First-principles data

InSc₂(10-10) (space group P6₃/mmc), 17.3 Å thick layer
functional: LDA
density of states within about 0.2 eV of the Fermi level: 1.165 states/eV per atom

alpha-silicon nitride, cerium at the silicon position (site 2 of 2), site fraction 1/12
functional: PBE
calculated widest gap near the Fermi level: 1.772 eV
calculated gap between filled and empty levels: 1.772 eV
observed: undoped Si3N4 (P31c): optical gap 5.6 eV (powder, diffuse reflectance edge)

NbTaO₅ (space group P2/m)
functional: LDA
calculated widest gap near the Fermi level: 2.688 eV
calculated gap between filled and empty levels: 2.688 eV

TiZrHfN₃(11-20) (space group P3m1), 6.3 Å thick layer
functional: r2SCAN
mean distance to the nearest neighbour: 2.058 Å
distance between the film's outermost nuclei: 4.849 Å
shortest distance between two atoms: 1.925 Å

CuBa₂HgO₄ (space group P4/mmm), silver at the mercury position, site fraction 1/4
functional: PBEsol
density of states within about 0.4 eV of the Fermi level: 0.171 states/eV per atom

Ta₂HfC₃ (space group Immm)
functional: PBEsol
remark: doubtful: it includes the strain energy of another functional's geometry
energy of formation: -0.80 eV/atom

CdMgSe₂(11-20) (space group P3m1), 6.4 Å thick layer
functional: HSE06@PBE
electron affinity: 3.48 eV

BiAlAg₆ (space group Pmm2)
functional: r2SCAN
density of states within about 0.4 eV of the Fermi level: 0.259 states/eV per atom

lithium hydride (space group R-3m), manganese at the lithium position, 1-in-16 doping, with -2.4% equibiaxial strain parallel to (111)
functional: PBEsol
substitution energy: 1.60 eV

Al₄ZnPd(100) (space group I422), 6.2 Å thick layer
functional: WC
work function: 4.24 eV

γ-germanium(IV) nitride, indium at the germanium position (4-fold site), site fraction 1/12
functional: LDA
remark: doubtful: the moment doesn't fit the electron count, so bands are partly filled on this k-mesh
net spin moment of the cell: 0.768 μB
largest spin moment on one atom: 0.107 μB

ReWMo2P4As4 (space group P1)
functional: SCAN
density of states within about 0.4 eV of the Fermi level: 0.230 states/eV per atom